{"formula": "ZnLiC12", "sg": "P6/mmm, #191", "xc": "GGA-PBEsol", "remark": "doubtful: it includes the strain energy of another functional's geometry", "E_form [eV atom⁻¹]": 0.23}
{"formula": "Ti3Mo3Co7", "sg": "R3m", "xc": "BLYP", "remark": "doubtful: it includes the strain energy of another functional's geometry", "E_form [eV atom⁻¹]": -0.14}
{"formula": "In2TlP3", "sg": "P3m1, #156", "xc": "SevenNet-l3i5 (machine-learned potential)", "E_form [eV atom⁻¹]": -0.08}
{"formula": "TaHfSi2", "sg": "Cmmm, #65", "xc": "GGA-PBEsol", "remark": "doubtful: it includes the strain energy of another functional's geometry", "E_form [eV atom⁻¹]": -0.39}
{"formula": "NiRuGe2", "sg": "P2_1, #4", "xc": "PET-OMat-S (machine-learned potential)", "E_form [eV atom⁻¹]": -0.25}
{"formula": "Al2Cr3WC2", "sg": "P3m1, #156", "xc": "PET-OMat-S (machine-learned potential)", "E_form [eV atom⁻¹]": -0.16}
{"formula": "NbWTi2O8", "sg": "Pm", "xc": "rSCAN", "remark": "doubtful: it includes the strain energy of another functional's geometry", "E_form [eV atom⁻¹]": -2.89}
{"formula": "NbTaAl2Sr4O12", "sg": "I4/mmm, #139", "xc": "GGA-PBE", "E_form [eV atom⁻¹]": -2.97}
{"formula": "indium phosphide", "sg": "R-3m, #166", "xc": "GGA-PBEsol", "E_form [eV atom⁻¹]": -0.11, "experiment": "InP (F-43m): formation enthalpy = -75 kJ/mol (298 K, thermochemical tables)"}
{"formula": "ReVHf", "sg": "Imma, #74", "xc": "r²SCAN", "remark": "doubtful: it includes the strain energy of another functional's geometry", "E_form [eV atom⁻¹]": -0.47}
{"formula": "ReWO6", "sg": "Pmma, #51", "xc": "r2SCAN+rVV10", "remark": "doubtful: it includes the strain energy of another functional's geometry", "E_form [eV atom⁻¹]": -1.90}
{"formula": "TlCsHBr", "sg": "P4mm, #99", "xc": "PBE+rVV10L", "remark": "doubtful: it includes the strain energy of another functional's geometry", "E_form [eV atom⁻¹]": -0.64}
{"formula": "ReV3", "sg": "P4/mmm, #123", "xc": "rSCAN", "E_form [eV atom⁻¹]": -0.30}
{"formula": "GaScN2", "sg": "Imma, #74", "xc": "GGA-PBEsol", "E_form [eV atom⁻¹]": -1.08}
{"formula": "Nb2TaSb3", "sg": "Cm, #8", "xc": "r²SCAN", "E_form [eV atom⁻¹]": -0.15}
{"formula": "Ga2AlN3", "sg": "P63mc", "xc": "GGA-PBE", "remark": "doubtful: it includes the strain energy of another functional's geometry", "E_form [eV atom⁻¹]": -0.79}